Heusler MnIr2Ga: theory against experiment

Lattice constant a: experiment: 6.052 Å; 6.05 Å (L21, 298 K) | calculated: DFT (PBEsol) 6.008 Å; r2SCAN meta-GGA 6.045 Å